Calculated properties

[DFT-PBEsol] YAl₂N₃ (space group Cmc2₁): average volume per atom = 12.4 Å3/atom
[GFN1-xTB (tight binding)] SnSi7 (space group Pm): average volume per atom = 23.0 Å3/atom
[MACE-MPA-0 (machine-learned potential)] body-centered tetragonal Sn (space group I4/mmm), I4/mmm before relaxation: average volume per atom = 27.4 Å3/atom [measured: volume = 29.51 Å³/atom (diffraction)]
[PET-OMat-S (machine-learned potential)] HfNbO₄ (space group R3̄m), biaxial ε∥ = -2%, (0001) plane: average volume per atom = 10.6 Å3/atom